According to SevenNet-l3i5+D3(BJ) (machine-learned potential), scheelite-type zirconium germanate has a V/N of 10.7 Å³ per atom. Experiment gives it a volume of 10.41 Å³/atom (diffraction).